Mg2SSe (space group I-42d, No. 122), biaxially strained by -1% in the (001) plane; PET-OMAD-S+D3(BJ) (machine-learned potential); volume: 23.4 Å³/atom
CoGeIrMn (space group F-43m, No. 216), external pressure of 9 GPa; DFT-HSE06; volume: 12.7 Å³/atom
SSe5Te2W4 (space group P1, No. 1); rVV10 (remark: doubtful: it relaxed to a cell whose proportions differ from the given one's by over 8%); volume: 22.4 Å³/atom
Na2BiOF5 (space group I4mm); DFT-PBEsol; volume: 17.3 Å³/atom
AlIn2N4Sc (space group Cm, No. 8); DFT-r2SCAN; volume: 11.3 Å³/atom
GeLi2PbS4 (space group I-42m, No. 121), uniaxially strained by -1.2% along [001]; DFT-r2SCAN; volume: 20.8 Å³/atom
Pt2CuB (space group Imma); DFT-PBEsol; volume: 12.4 Å³/atom
cubic NiP2 (space group Pa-3); PET-OMAD-S (machine-learned potential); volume: 13.1 Å³/atom [measured: NiP2 (C2/c): volume = 14.59 Å³/atom (diffraction)]
barium peroxide (space group Cmcm, No. 63); r²SCAN0; volume: 20.3 Å³/atom [measured: BaO2 (I4/mmm): volume = 16.33 Å³/atom (diffraction)]
Al2NP (space group R3m, No. 160); PET-OMat-S (machine-learned potential); volume: 15.2 Å³/atom
Ga3Ir2Ti3 (space group P-62m, No. 189); DFT (LDA); volume: 15.1 Å³/atom
L11 PdAg (space group R-3m); DFT-PBEsol; volume: 15.5 Å³/atom
Ta3Pd (space group Pm-3n); EAM (force field); volume: 18.3 Å³/atom
Ca3MgTe4 (space group Pm-3m, No. 221); DFT-PBEsol; volume: 30.1 Å³/atom
BiCu2In4SbTe4 (space group C222, No. 21); DFT-PBEsol; volume: 31.8 Å³/atom
IrKS2 (space group R3m, No. 160); DFT (LDA); volume: 19.0 Å³/atom
Al3AsP2 (space group P3m1, No. 156), external pressure of 1 GPa; GFN1-xTB (tight binding); volume: 21.2 Å³/atom
Al2Ga2S3Te3 (space group Cm, No. 8); r²SCAN+rVV10; volume: 24.3 Å³/atom
Al2As4Ga5Sb3 (space group R3m, No. 160); r²SCAN+D4; volume: 25.1 Å³/atom
Ga2Ir2MgY (space group P-3m1, No. 164), biaxially strained by -2% in the (0001) plane; r²SCAN+D3(BJ)-ATM+SOC; volume: 17.0 Å³/atom
tricalcium aluminate (space group I4/mmm, No. 139); rigid-ion Morse (force field); volume: 11.5 Å³/atom [measured: Ca3Al2O6 (Pm-3m): volume = 13.43 Å³/atom (diffraction)]
perovskite-type BRh3Sm; DFT-PBEsol; volume: 14.6 Å³/atom [measured: volume = 14.76 Å³/atom (diffraction)]
D022 vanadium trialuminide, biaxially strained by +0.5% in the (110) plane; DFT (LDA); volume: 14.0 Å³/atom
wurtzite gallium arsenide (space group P6_3mc, No. 186); PET-OMAD-S+D3(BJ) (machine-learned potential); volume: 22.0 Å³/atom [measured: GaAs (F-43m): volume = 22.59 Å³/atom (diffraction)]